Q: What does G0W0 from r²SCAN (with r²SCAN's spin-orbit coupling added) give for β-NaFeO2-type ZnGeN2?
A: The calculated least direct gap by G0W0 with spin-orbit coupling is 3.45 eV and the calculated excess of the least direct gap over the band gap by G0W0 with spin-orbit coupling is 0.00 eV.

Task: estimate the r²SCAN result for the (0001) surface of TaIr7 (P-6m2).
Answer: surface energy 2.46 J/m²

Task: estimate the SCAN result for Sr6HfO8 (Fm-3m).
Answer: volume 17.2 Å³ per atom

Task: estimate the r²SCAN+rVV10 result for Sr2PtO3 (110) (Pmm2).
Answer: surface energy 1.62 J/m²

Task: estimate the r²SCAN+rVV10 result for Rb5K2Ag8V5O20 (C2).
Answer: volume 16.1 Å³ per atom

Q: What does r²SCAN give for ZnAl2P2S (P3m1)?
A: The density is 2.91 g/cm³, the energy above competing phases is 12 meV/atom and the cohesive energy is 3.88 eV/atom.

Task: estimate the r²SCAN result for V3Ge2C2 (P63/mmc) (no spin).
Answer: volume 11.9 Å³ per atom

Task: estimate the HSE result for Y2HfO5 (P-1).
Answer: calculated least direct gap 5.74 eV

Q: What does HSE give for zircon (ZrSiO4)?
A: The energy of formation is -3.29 eV per atom.
Experimentally, it has a formation enthalpy of -2024 kJ/mol (298 K, NIST-JANAF thermochemical tables).

Q: What does r²SCAN+rVV10 give for NaIn7Sb7 (P3m1)?
A: The energy of formation is -0.23 eV per atom.

Task: estimate the r²SCAN+rVV10 result for BaCa2Ru2O7 (Cmc21).
Answer: shear modulus 67 GPa and Young's modulus 177 GPa

Q: What does the study of doping limits (r²SCAN+rVV10, against HSE06's band edges) give for LiMgBeInTe4 (I-4)?
A: The p-type doping limit above the valence-band top is 0.75 eV, the n-type doping limit below the conduction-band bottom is 0.93 eV and the lower doping limit is 0.75 eV.

Task: estimate the r²SCAN result for K2ZnP2O7 (P42/mnm).
Answer: bulk modulus 52 GPa

Q: What does r²SCAN+U give for KNi2Al2SbSi2O12 (C2)?
A: The volume is 12.5 Å³ per atom.

Q: What does r²SCAN give for Y2Ru2Sn (001) (Immm) (remark: on (001), C next to Y, H to Ru and Y)?
A: The barrier to splitting gaseous CH4 in r2SCAN is 0.72 eV, the barrier to splitting adsorbed CH4 in r2SCAN is 0.87 eV, the transition-state energy for splitting CH4 in r2SCAN is 0.72 eV and the energy of CH4's fragments side by side in r2SCAN is -0.24 eV.

Q: What does r²SCAN+rVV10 give for KCuSi10O21 (P2/c)?
A: The calculated band gap is 1.92 eV.

Task: estimate the r²SCAN result for Mg13Hg4Al12 (110) (I-43m).
Answer: surface energy 0.71 J/m²

Q: What does r²SCANh give for Mg46N31H3 (P1)?
A: The energy of formation is -0.84 eV per atom.

Task: estimate the HSE result for Cu2GeO3 (Cc).
Answer: calculated band gap 1.68 eV

Task: estimate the HSE result for NaLi4CuSb2 (R3m).
Answer: calculated least direct gap 1.57 eV and calculated band gap with spin-orbit coupling 0.86 eV

Q: What does r²SCAN+rVV10 give for AlCrS3 (P3m1)?
A: The density is 3.02 g/cm³ and the cohesive energy is 4.47 eV/atom.

Task: estimate the r²SCAN result for rock-salt YP (Fm-3m).
Answer: density 4.34 g/cm³, energy above competing phases -271 meV/atom, cohesive energy 5.64 eV/atom and states at Fermi level 0.07 per eV per atom
Experiment gives YP (Fm-3m) a density of 4.388 g/cm³ (X-ray) and a cohesive energy of 1051 kJ/mol (heats of formation).

Task: estimate the r²SCAN result for Ba3Lu2O6 (I4/mmm).
Answer: volume 18.0 Å³ per atom

Q: What does r²SCAN give for BaCaGeO4 (Pnma)?
A: The binding energy of a hydrogen-like donor is 37.1 meV, the orbital radius of a hydrogen-like donor is 12.1 Å and the static permittivity that screens a point charge is 16.5.

Task: estimate the r²SCAN result for WSi2 (11-2) (C2/m).
Answer: work function 4.44 eV
In experiments on WSi2 (I4/mmm), the work function is 4.62 eV.

Q: What does HSE give for RbCu3Al4O8 (R-3m)?
A: The calculated band gap is 2.79 eV.

Q: What does r²SCAN+rVV10 give for LiHg2InS4 (Pmn21)?
A: The shear modulus is 15 GPa and the Young's modulus is 41 GPa.

Task: estimate the r²SCAN result for Ti2OsIr2Ge2 (110) (F-43m) (remark: may be polar).
Answer: surface energy 2.07 J/m²

Q: What does r²SCAN give for B2Se3 (010) (Cc)?
A: The surface energy is 0.44 J/m².

Q: What does r²SCAN+rVV10 give for Bi3InTe6 (R3m)?
A: The energy of formation is -0.29 eV per atom.

Task: estimate the r²SCAN+rVV10 result for wurtzite CuCl (P63mc).
Answer: energy of formation -0.58 eV per atom
Experiment gives CuCl (F-43m) a formation enthalpy of -137.2 kJ/mol.

Q: What does r²SCAN give for CaAl3 (10-14) (R-3m)?
A: The surface energy is 0.90 J/m².